First-principles data

GFN1-xTB (tight binding) gives GaP in R-3m a bulk modulus B0 of 59 GPa. In experiments on GaP (zincblende, F-43m), the bulk modulus is 88 GPa.
PET-OMat-S (machine-learned potential) gives Zr3CN in R-3 (-3% biaxial strain in the (0001) plane, other dimensions held) a strain energy per atom of 37.57 meV atom⁻¹ and a mean in-plane normal stress in the tension-positive convention of -13.76 GPa.
DFT-PBEsol gives Zr3Ti2Si3 in P63/mcm a ΔEf of -0.92 eV/atom.
TPSS predicts that CoRu in Pm-3m has a total magnetic moment per atom of 0.90 μB/atom.
PET-OMat-S (machine-learned potential) predicts that rock salt hafnium(IV) carbide in No. 225 (-2.4% biaxial strain in the (001) plane) (remark: without LO-TO splitting) has a top zone-centre optical mode of 452 cm⁻¹.
PET-OMat-S (machine-learned potential) gives ordered Ga0.75Al0.25As in No. 38 (at 6 GPa) a mean atomic volume of 21.9 A^3/atom.
PET-OMat-S (machine-learned potential) predicts that CoYS3 in No. 221 (remark: without LO-TO splitting) has a top zone-centre optical mode of 289 cm⁻¹.
BLYP gives AlRhTi2 in No. 123 (remark: doubtful: it includes the strain energy of another functional's geometry) a ΔEf of -0.55 eV/atom.
DFT-HSE06 predicts that GeBi2Te4 in No. 166 (-3% biaxial strain in the (0001) plane, other dimensions held) has a computed minimum direct band gap of 0.917 eV. In the lab, unstrained GeBi2Te4 (trigonal, R-3m) shows a band gap of 0.19 eV.
DFT-r2SCAN predicts that zinc blende indium monoarsenide (+0.75% biaxial strain in the (110) plane) has a computed band gap of 0.00 eV. In the lab, unstrained InAs (F-43m) shows a band gap of 0.36 eV.
PBEsol+D3(BJ) gives rutile-type tellurium(IV) oxide an elastic tensor component C44 of 45.78 GPa and a Voigt-Reuss-Hill Poisson ratio ν_VRH of 0.367. In the lab, TeO2 (tetragonal, P41212) shows a Poisson's ratio of 0.314 (298 K, Hill average from single-crystal constants, ultrasonic pulse).
PBE0@PBE gives ordered MgSn0.5Si0.5N2 in No. 5 (+2.4% biaxial strain in the (001) plane) a computed band gap of 3.81 eV.
DFT-PBE gives Ba3SiS in No. 221 a ΔEf of -0.68 eV/atom.
PBE+D3(BJ) predicts that ReTiS4 in No. 164 has a maximum site-projected spin moment of 0.373 Bohr magnetons.
SevenNet-0 (machine-learned potential) predicts that FeMnB2 in Amm2 has a lowest zone-center optical phonon frequency (negative if imaginary) of 204.8 cm⁻¹.
DFT-PBEsol predicts that Mg2CaSb2 in No. 164 (+2.4% uniaxial strain along [1-100]) has a harmonic mean of the directional hole effective masses of 0.201 m0, a strain energy per atom of 3.349 meV atom⁻¹ and a uniaxial stress (tension positive) of 1.610 GPa.
DFT-PBEsol predicts that rock-salt SnAs in Fm-3m has an a of 5.716 Å, a density ρ of 6.888 g/cm³ and an average distance from each atom to its closest neighbor of 2.858 Å. Measurements on it find a = 5.721 Å (rock salt (NaCl type), powder XRD).
PET-OMat-S (machine-learned potential) gives Co2PtSi6 in No. 71 a VRH shear modulus G of 46.85 GPa and a Young's modulus (Voigt–Reuss–Hill average) of 128.5 GPa.
DFT-PBE gives ordered Ta0.5Nb0.5C in No. 8 (-4.5% uniaxial strain along [100], other dimensions held) a DOS near EF (about ±0.4 eV) of 0.321 states/eV per atom, a strain energy per atom of 42.82 meV atom⁻¹ and a uniaxial stress (tension positive) of -27.89 GPa.
DFT (LDA) gives ordered Cd0.5Zn0.5S in No. 156 an effective mass of electrons of 0.14 m0.
PBE+D3(BJ) gives ScCl3 in R-3 (+4.5% biaxial strain in the (0001) plane) (remark: doubtful) an effective mass of electrons of 7.32 m0.
optB88-vdW gives 1T-PtS2 in P-3m1 (on the lattice of PtSe2) a bulk modulus B0 of 20 GPa.
rSCAN predicts that Hf4AlN3 in P63/mmc has a DOS near EF (about ±0.4 eV) of 0.212 states/eV per atom.
PBE+D4 gives Ga4TeSe3 in P3m1 (+1.5% uniaxial strain along [1-100]) (remark: doubtful: the gap is so narrow that the bands may be inverted) a harmonic mean of the directional hole effective masses of 0.109 m0.